Compound	Symmetry	Case	expt.	Functional	Remark	WF [eV]
CuAl2	-	(101) surface slab, about 8 Å thick, with rhodium in place of the outermost copper	-	GGA-PBE	-	4.63
SnInAg(11-20)	No. 156	8.4 Å thick film	-	DFT-LDA	-	4.23
D022 Ni3V(1 0 0)	-	7.0 Å thick film	-	GGA-PBEsol	-	4.84
ZnCu2(1 0 0)	No. 139	3.9 Å thick film	-	GGA-PBE	-	4.18
trigonal Te(0001)	-	17.9 Å thick film	Te (A8, P3121): work function 4.73 eV (thermionic)	LAK	-	4.71
Zn2CaSi2(1 0 0)	No. 44	4.1 Å thick film	-	PBE+D3(BJ)	-	3.90
tetragonal Fe2BaAs2(1 0 1)	-	11.4 Å thick film	Fe2BaAs2 (122-type iron arsenide, I4/mmm): work function 1.8 eV ((001) face, photoemission spectroscopy)	r²SCAN	doubtful	4.12
MoWTa(1 1 0)	No. 42	6.6 Å thick film	-	RPBE	-	3.47